First-principles data

TiSc4O8 (C2/m), +1.5% equibiaxial strain in (010) by rigid-ion Morse (force field) (remark: doubtful: it relaxed to a cell whose proportions differ from the given one's by over 8%) => cell volume per atom 14 A^3/atom
MgCdZn3Te5 (R3m) by hybrid DFT (HSE06) => calculated minimum direct band gap 1.982 eV
In (I4/mmm), +1% uniaxial strain along [001] by PBEsol+D3(BJ) => cell volume per atom 24 A^3/atom; vs observed: unstrained In (I4/mmm): volume 26.14 Å³/atom (diffraction)
AlTe (C2/m) by r²SCAN+D3(BJ) => cell volume per atom 31 A^3/atom
BiYK2S4 (P2/m) by r²SCAN+D3(BJ) => cell volume per atom 26 A^3/atom
TiSi4C5 (I-4m2) by DFT-PBEsol (remark: doubtful) => total (electronic + ionic) dielectric constant 14
BSi2P (I-42d) by PET-OMAD-S (machine-learned potential) => minimum optical phonon frequency ω_min at the Γ point (imaginary modes negative) 196.4 cm^-1
Sc3N2 (C2/m) by rMS-RPBEl => near-Fermi-level density of states (DOS, window half-width ≈ 0.4 eV) 0.371 states/eV per atom